With LDA, we obtain for fluorite-type CoSi2 (space group Fm-3m) (-1.5% biaxial strain in the (111) plane) a cell volume per atom of 12.1 Å³ per atom. As measured, unstrained CoSi2 (Fm-3m) has a volume of 12.87 Å³/atom (diffraction).

With rev-vdW-DF2, we obtain for Ge4Se3Te (space group Pm) (-1.2% biaxial strain in the (001) plane) (remark: doubtful: the gap is so narrow that the bands may be inverted) a conduction-band effective mass of 0.25 m₀.